Formula & Space group & Case & Method & Remark & Result & lab value \\
\hline
NaV2F6 & P312 & - & r2SCAN+U fit to orders, mean field & - & mean-field Curie temperature by the fit to orders 117 K & - \\
NiScV2O8 & P-1, triclinic & - & r2SCAN+U & - & volume 12.1 Å³ per atom & - \\
LiZnInP2 & P-4m2, tetragonal & - & r2SCAN & - & density 4.22 g/cm³; energy above competing phases 22 meV/atom; cohesive energy 2.97 eV/atom & - \\
Ba3Y4O9 & R32, rhombohedral & - & r2SCAN & - & formation energy -3.46 eV per atom & - \\
CsRbO & Pnma, orthorhombic & - & HSE06 & - & calculated band gap 3.58 eV & - \\
Pb4MgTiNb2O12 & Pmm2, orthorhombic & - & r2SCAN & - & formation energy -2.36 eV per atom & - \\
Mn5ZrSi8O24 & P4/nbm, tetragonal & - & r2SCAN+U & the magnetic order is undecided & net magnetic moment 0.61 μB per atom & - \\
UFeB2 & Pnma, orthorhombic & - & r2SCAN & - & net magnetic moment 0.36 μB per atom & - \\
GdAuGa & Imm2, orthorhombic & - & r2SCAN & - & calculated band gap 0.00 eV & - \\
Cs3U3Se2S4 & C2/m, monoclinic & - & PBE & - & volume 30.9 Å³ per atom & - \\
BaCuBi & P6_3/mmc, hexagonal & compare: mixture & PBEsol & - & volume in PBEsol 29.65 Å³ per atom; formation energy in PBEsol -0.556 eV per atom & volume = 30.43 Å³/atom (diffraction) \\
CaPb6Ti7O21 & P4mm, tetragonal & - & r2SCAN+rVV10 & - & density 7.45 g/cm³; energy above competing phases 11 meV/atom; cohesive energy 6.01 eV/atom & - \\
Ti3NTe & Cmcm & - & r2SCAN & - & net magnetic moment 0.06 μB per atom & - \\
Ag(BF4)F & C2/c & - & r2SCAN & - & net magnetic moment 0.00 μB per atom & - \\
BeF2 & P3121 & - & PBE & - & formation energy -3.25 eV per atom & BeF2 (phase not stated): formation enthalpy = -1026.8 kJ/mol, or -3.5474 eV/atom (298 K) \\
Zr4CdIn2 & Cmmm & - & r2SCAN & - & volume 22.0 Å³ per atom & - \\
NbPtAl & Pnma & - & r2SCAN & - & volume 15.9 Å³ per atom & - \\
FePtSi & Pnma, orthorhombic & - & r2SCAN & - & volume 13.7 Å³ per atom & - \\
Na2Ti2As2O & I4/mmm & - & HSE06 & - & calculated band gap 0.38 eV & - \\
K3LuCl6 & R-3 & - & PBE & - & volume 34.7 Å³ per atom & - \\
Sr3BiO3Br3 & P31m, trigonal & - & HSEsol & - & volume 28.9 Å³ per atom & - \\
CaSiO2(OH)2 & Cc, monoclinic & - & r2SCAN+rVV10, with faces that PET-OMat relaxed and DFT didn't & - & formation energy of a 5 nm particle, from slabs that a learned potential alone relaxed -2.436 eV per atom & - \\
sodium superoxide & Immm, orthorhombic & - & r2SCAN & - & formation energy -0.85 eV per atom & NaO2 (Fm-3m): formation enthalpy = -260.2 kJ/mol, or -0.8989 eV/atom (298 K) \\
rubidium aluminate & Fd-3m, cubic & - & r2SCAN & - & volume 16.1 Å³ per atom & volume = 15.47 Å³/atom (diffraction) \\
Ag5F3 & R32, rhombohedral & - & HSE06 & - & net magnetic moment 0.00 μB per atom & - \\
HfTi2Cr3Ge3 & Amm2 & - & r2SCAN & - & formation energy -0.45 eV per atom & - \\
SbNH3Cl7 & P1, triclinic & - & r2SCAN+D4 & - & formation energy -0.69 eV per atom & - \\
Be2Al2O5 & C2/m & - & r2SCAN0 & - & formation energy -3.20 eV per atom & - \\
Li2CrF6 & P42/mnm & bands: r2scan, kelvin: 600 & r2SCAN+DMFT on the frontier bands at 600 K, paramagnetic & - & paramagnet's gap by DMFT on the frontier bands 5.4 eV; paramagnet's lasting local moment along one axis by DMFT on the frontier bands 2 μB & - \\
AgI & F-43m & - & PBE & - & density 5.36 g/cm³; energy above competing phases -74 meV/atom; cohesive energy 2.19 eV/atom & density = 5.68 g/cm³ (miersite, zincblende); AgI (phase not stated): cohesive energy = 453.23 kJ/mol (enthalpy of atomisation at 298.15 K) \\
V9Ir7 & I4/mmm, tetragonal & - & PBE & - & formation energy -0.42 eV per atom & - \\
BaMo3O3N2 & P-4m2 & - & r2SCAN & - & calculated band gap 0.00 eV & - \\